## palladium silicide (#139)
PET-OMat-S (machine-learned potential) results
remark: doubtful
energy of formation: -0.64 eV/atom
measured: Pd2Si (P-62m): formation enthalpy -0.8297 eV/atom

## Sr$_2$CrMoO$_8$ (#119)
DFT (PBE) results
remark: doubtful
volume: 16.7 Å³/atom

## tantalum tetratelluride (#124)
DFT (PBEsol) results
lattice constant a: 6.480 Å
lattice constant c: 6.776 Å
density: 8.068 g/cm³
mean distance to the nearest neighbour: 2.862 Å
measured: a = 6.51, c = 6.81 Å (powder X-ray diffraction)

## Sr$_2$PtPd$_3$As$_4$ (#8)
PET-MAD-S 1.6 (machine-learned potential) results
volume: 20.2 Å³/atom

## Cs2BaSnI6 (P4/m), +1% biaxial strain in the (001) plane
DFT (PBEsol) results
volume: 50.6 Å³/atom

## Hg$_5$S$_3$Te$_2$ (#119), constrained to the Cd$_5$S$_3$Te$_2$ lattice
DFT (PBE) results
mean distance to the nearest neighbour: 2.668 Å
mean distance from the Hg site to its 4 nearest neighbours: 2.690 Å

## HfO2 (Pbcn)
HSE06@PBE results
calculated band gap: 6.61 eV
measured: HfO2 (phase not stated): band gap 5.9 eV

## Fe$_2$PtNi (#25), -1.5% equibiaxial strain in (010)
DFT (PBEsol) results
density of states within about 0.2 eV of the Fermi level: 0.864 states/eV per atom
mean Fermi velocity: 3.084 10⁵ m/s
spin polarisation near the Fermi level: -44.58 %
largest spin moment on one atom: 2.634 μB
energy relative to the unstrained cell: 8.167 meV/atom
mean in-plane stress, positive in tension: -7.155 GPa

## ErHgSn (F-43m)
DFT (PBEsol) results
net moment: 0.77 μB/atom

## wurtzite mercury telluride (#186)
DFT (PBEsol) results
lowest optical phonon at the zone centre (negative if imaginary): 18.95 cm⁻¹

## YSc$_3$AlN$_5$ (#160)
DFT (PBEsol) results
density: 4.746 g/cm³
mean distance to the nearest neighbour: 2.221 Å
lattice constant a: 3.171 Å
lattice constant c: 38.66 Å
mean distance from the Al site to its 6 nearest neighbours: 2.145 Å

## Cu$_2$TlSe$_2$ (#139), constrained to the Ag$_2$TlSe$_2$ lattice
DFT (PBEsol) results
calculated band gap: 0.00 eV

## B2 InRh
r2SCAN meta-GGA results
density of states within about 0.2 eV of the Fermi level: 0.533 states/eV per atom
mean Fermi velocity: 4.214 10⁵ m/s

## AuLi2AsO4 (P-42m)
DFT (PBEsol) results
volume: 12.2 Å³/atom

## Ga2PSb (R3m), +0.5% biaxial strain in the (0001) plane
DFT (PBE) results
volume: 25.5 Å³/atom

## ScGa$_3$Al$_2$N$_6$ (#156)
DFT (PBEsol) results
energy of formation: -1.03 eV/atom

## Ga$_3$AlAs$_4$ (#121)
DFT (PBEsol) results
remark: without LO-TO splitting
top optical phonon: 355 cm-1

## HfTiSe$_4$, nanosheet
AM05 results
work function: 5.25 eV

## InScO$_3$ (#155)
DFT-LDA results
mean electron mass: 0.35 m_e

## L11 PtAg (R-3m)
DFT (PBEsol) results
density of states within about 0.2 eV of the Fermi level: 0.405 states/eV per atom
mean Fermi velocity: 8.372 10⁵ m/s

## RbInZr$_2$O$_6$ (#121), under 4 GPa pressure
DFT (PBE) results
lattice constant a: 5.683 Å
lattice constant c: 8.290 Å
density: 5.939 g/cm³
mean distance to the nearest neighbour: 2.185 Å
shortest distance from Rb to its first shell of neighbours: 2.828 Å
longest distance from Rb to its first shell of neighbours: 3.112 Å

## MgSiO3 (R3c)
MACE-MPA-0 (machine-learned potential) results
elastic constant C44: 120.2 GPa
Poisson's ratio (Hill average): 0.243
longitudinal speed of sound in a polycrystal: 10.12 km/s
transverse speed of sound in a polycrystal: 5.892 km/s
elastic Debye temperature: 948.0 K
measured: MgSiO3 (Pbca): Poisson's ratio 0.215 (295 K, Voigt-Reuss-Hill average of measured elastic constants), Debye temperature 732 K (single crystal, from elastic constants, mean sound speed from measured single-crystal elastic constants); MgSiO3 (bridgmanite, Pnma): transverse speed of sound 6.69 km/s; MgSiO3 (perovskite, Pnma): longitudinal speed of sound 10.7 km/s (300 K)

## WNbP2Cl2 (P-6m2, No. 187)
DFT (PBE) results
density of states within about 0.2 eV of the Fermi level: 0.548 states/eV per atom

## ScInN2 (P4/mmm), +1% uniaxial strain along [110]
r2SCAN meta-GGA results
lattice constant a: 3.250 Å
lattice constant c: 4.610 Å
density: 6.404 g/cm³
mean distance to the nearest neighbour: 2.284 Å
shortest distance from Sc to its first shell of neighbours: 2.284 Å
longest distance from Sc to its first shell of neighbours: 2.313 Å